DFT results

## InAlNSb (Cm), +2% biaxial strain in the (010) plane, other dimensions held
PBEsol results
electronic DOS in a window of about ±0.2 eV centered on the Fermi energy: 0.243 states/eV per atom
average in-plane stress (tensile positive): 1.922 GPa

## Co<sub>2</sub>TiAl<sub>4</sub> (#8), -1.5% uniaxial strain along [001]
r2SCAN results
lattice parameter a: 9.205 Å
b-axis length: 2.867 Å
cell parameter along the c axis: 7.027 Å
crystal density: 4.909 g/cc
mean nearest-neighbour (NN) spacing: 2.489 Å
shortest Co–neighbor distance in the first coordination shell: 2.436 Å

## NaLaHfSnO<sub>6</sub> (#82), -1.6% uniaxial strain along [110]
r2SCAN results
directionally averaged hole effective mass (harmonic mean): 1.754 m0
energy relative to the unstrained structure: 2.887 meV/atom
uniaxial tensile stress (negative in compression): -4.311 GPa

## AlAs (aluminum arsenide) (#186), on the lattice of AlP
HSE06@PBE results
calculated energy band gap: 2.33 eV
lab value: unstrained AlAs (phase not stated): band gap 2.2 eV (at 0 or 4 K)

## SnSi4C5 (R3m)
PET-OMAD-S+D3(BJ) (machine-learned potential) results
bulk modulus: 199 GPa

## In<sub>4</sub>SeS<sub>3</sub> (#164), +2% biaxial strain in the (0001) plane
HSE06@PBE results
calculated direct band gap: 1.041 eV

## PbMgTa<sub>2</sub>N<sub>4</sub> (#119)
PBE results
E<sub>form</sub>: -0.23 eV atom⁻¹

## GaAl<sub>2</sub>PAs<sub>2</sub> (#156), +0.5% uniaxial strain along [0001]
GFN1-xTB (tight binding) results
energy relative to the unstrained structure: 0.185 meV/atom
uniaxial tensile stress (negative in compression): 0.506 GPa

## Zn2In2O5 (P63/mmc)
PBE results
directionally averaged hole effective mass (harmonic mean): 2.480 m0
polycrystalline shear modulus in the Voigt-Reuss-Hill approximation: 43.29 GPa
Young's modulus (Voigt–Reuss–Hill average): 117.1 GPa
C<sub>11</sub>: 205.2 GPa
C<sub>12</sub>: 135.5 GPa

## Cu<sub>2</sub>PbGeS<sub>4</sub> (#82)
LAK results
average electron effective mass: 0.52 m0

## NaFe3AlSi (Immm)
PBE results
lattice parameter a: 5.036 Å
b-axis length: 7.920 Å
cell parameter along the c axis: 8.865 Å

## TaRu2Ag (Fm-3m)
PBE results
E<sub>form</sub>: 0.13 eV atom⁻¹

## TiTaC<sub>2</sub> (#10), +1.5% uniaxial strain along [001]
r2SCAN results
maximum first-shell bond length around titanium: 2.231 Å
mean strain normal to the load axis: -0.319 %

## LaYO<sub>3</sub> (lanthanum yttrium oxide) (#156), +1.5% biaxial strain in the (10-10) plane
PBEsol results
calculated energy band gap: 3.97 eV

## NaLiMn<sub>4</sub>S<sub>8</sub> (#216), -0.5% biaxial strain in the (110) plane
PBEsol results
remark: doubtful
electronic DOS in a window of about ±0.4 eV centered on the Fermi energy: 0.488 states/eV per atom
degree of spin polarisation around E<sub>F</sub>: -85.08 %

## BaBPF<sub>10</sub> (#189)
PBE results
lattice parameter a: 10.58 Å
cell parameter along the c axis: 6.249 Å
crystal density: 3.036 g/cc
mean nearest-neighbour (NN) spacing: 1.628 Å
lab value: a = 10.225, c = 6.154 Å (single crystal, 200 K, single-crystal X-ray diffraction)

## ZrHf<sub>2</sub>MoSi<sub>8</sub> (#21)
RPBE results
electronic DOS in a window of about ±0.4 eV centered on the Fermi energy: 0.310 states/eV per atom

## Al<sub>2</sub>NCl, two-dimensional crystal, +1.5% biaxial strain in its plane
GLLB-SC results
calculated energy band gap: 4.45 eV

## Au<sub>4</sub>N<sub>3</sub>Br<sub>2</sub>Cl (#5), -1.5% uniaxial strain along [100]
PBE results
electronic DOS in a window of about ±0.2 eV centered on the Fermi energy: 0.273 states/eV per atom
energy relative to the unstrained structure: 0.712 meV/atom
uniaxial tensile stress (negative in compression): -0.681 GPa

## YSc3In3N7 (R3m)
SCAN results
calculated energy band gap: 1.20 eV

## SnHgSTe (#25)
PET-OMAD-S (machine-learned potential) results
E<sub>form</sub>: -0.20 eV atom⁻¹

## FeBiO3 (Pm-3m)
LDA results
remark: doubtful: it includes the strain energy of another functional's geometry
E<sub>form</sub>: -1.36 eV atom⁻¹

## Mg<sub>2</sub>SnSiO<sub>6</sub> (#146), +3.6% uniaxial strain along [0001], other dimensions held
r2SCAN results
calculated direct band gap: 4.365 eV

## Pb<sub>2</sub>TiSnO<sub>6</sub> (#25)
MACE-MPA-0 (machine-learned potential) results
remark: without LO-TO splitting
top zone-centre optical mode: 681 cm-1

## 2H-silicon carbide, started as wurtzite
PBE results
E − E(P63mc, form 1): 3.53 meV/atom

## Nb<sub>3</sub>Sn (niobium-tin) (#221), -0.5% biaxial strain in the (111) plane
PBE results
electronic DOS in a window of about ±0.2 eV centered on the Fermi energy: 1.027 states/eV per atom
energy relative to the unstrained structure: 1.022 meV/atom
average in-plane stress (tensile positive): -1.457 GPa

## HfSiN2O (Cc)
revPBE results
calculated direct band gap: 4.005 eV

## CdCrSe<sub>2</sub> (#160), -1% uniaxial strain along [11-20]
PBEsol results
electronic DOS in a window of about ±0.2 eV centered on the Fermi energy: 0.514 states/eV per atom
Fermi velocity averaged over the Fermi surface: 2.974 10⁵ m/s
degree of spin polarisation around E<sub>F</sub>: 100 %
largest local magnetic moment (spin contribution): 3.578 Bohr magnetons
energy relative to the unstrained structure: 0.176 meV/atom
uniaxial tensile stress (negative in compression): -0.269 GPa

## Ga<sub>6</sub>As<sub>3</sub>PSb<sub>2</sub> (#1), +3% biaxial strain in the (001) plane, other dimensions held
PET-OMat-S (machine-learned potential) results
energy relative to the unstrained structure: 18.29 meV/atom
average in-plane stress (tensile positive): 3.620 GPa

## Zr<sub>2</sub>GeSiO<sub>8</sub> (#82), +1.5% biaxial strain in the (110) plane
PBEsol results
calculated direct band gap: 4.012 eV

## Ga<sub>4</sub>TeSe<sub>3</sub> (#156), +1% uniaxial strain along [0001]
r²SCAN+D3(BJ) results
average electron effective mass: 0.13 m0

## ZnTe (F-43m), +2.25% biaxial strain in the (001) plane, other dimensions held
GW (G0W0@PBE) results
calculated energy band gap: 1.95 eV
lab value: unstrained ZnTe (sphalerite, F-43m): band gap 2.2 eV